1. chalcopyrite ZnSnP2 (I-42d): B3LYP volume 23.8 Å³ per atom
2. CrF2 (chromium fluoride) (P2_1/c): PBE volume 13.9 Å³ per atom; vs experiment: volume 12.96 Å³/atom (diffraction)
3. SbTeI (C2/m): PBEsol volume 34.4 Å³ per atom; vs experiment: volume 34.63 Å³/atom (diffraction)
4. BiBa6B3S12 (P2_1/c): optB86b-vdW volume 25.1 Å³ per atom; vs experiment: volume 25.68 Å³/atom (293 K, diffraction)
5. hexagonal GaPtMn (P6_3/mmc): r²SCAN volume 15.1 Å³ per atom; vs experiment: volume 15.08 Å³/atom (diffraction)
6. spinel Fe2ZnO4: BEEF-vdW volume 11.2 Å³ per atom; vs experiment: volume 10.74 Å³/atom (diffraction)
7. Zn2PN3 (Cmc21): vdW-DF2 volume 11.4 Å³ per atom
8. Er (P6_3/mmc): LDA volume 27.6 Å³ per atom; vs experiment: volume 30.64 Å³/atom (diffraction)
9. antifluorite Na2S (Fm-3m): r²SCAN, at 300 K with vibrations volume 23.6 Å³ per atom; vs experiment: volume 23.39 Å³/atom (diffraction)
10. Ni2TaAl (Fm-3m): PET-OMATPES (a learned potential that was trained on r²SCAN), at its own relaxed structure and not DFT's volume 13.1 Å³ per atom
11. K2Te (Fm-3m): LAK volume 45.6 Å³ per atom; vs experiment: volume 45.15 Å³/atom (diffraction)
12. Cs-I: B3LYP volume 124.5 Å³ per atom; vs experiment: volume 111.66 Å³/atom (78 K, diffraction)
13. Cd4P2I3 (Pbca): r²SCAN+D4 volume 29.0 Å³ per atom; vs experiment: volume 28.83 Å³/atom (diffraction)
14. B20 GaPd: PBE volume 15.3 Å³ per atom; vs experiment: volume 14.68 Å³/atom (295 K, diffraction)
15. antifluorite Rb2S (Fm-3m): revPBE volume 42.4 Å³ per atom; vs experiment: volume 37.31 Å³/atom (diffraction)
16. B2 PtSc (Pm-3m): r²SCAN volume 17.7 Å³ per atom; vs experiment: volume 17.45 Å³/atom (diffraction)
17. 6H-B NiBa3Sb2O9: r²SCAN+U volume 13.9 Å³ per atom; vs experiment: volume 14.15 Å³/atom (diffraction)
18. Ge: r²SCAN volume 22.9 Å³ per atom; vs experiment: volume 22.63 Å³/atom (298 K, diffraction)
19. Sr2InNbO6 (P21/c): RPBE volume 14.2 Å³ per atom; vs experiment: volume 13.35 Å³/atom (diffraction)
20. intermetallic HfAu (P4/nmm): PET-OMATPES (a learned potential that was trained on r²SCAN), at its own relaxed structure and not DFT's volume 19.2 Å³ per atom
21. rock-salt LaTe: revPBE volume 34.8 Å³ per atom; vs experiment: volume 33.11 Å³/atom (diffraction)
22. cubic LiI: optB86b-vdW volume 26.4 Å³ per atom; vs experiment: volume 27.00 Å³/atom (diffraction)
23. ScSI (Pmmn): vdW-DF2 volume 32.1 Å³ per atom
24. P-phase NbNaO3 (Pbcm): r²SCAN volume 11.9 Å³ per atom; vs experiment: volume 11.92 Å³/atom (diffraction)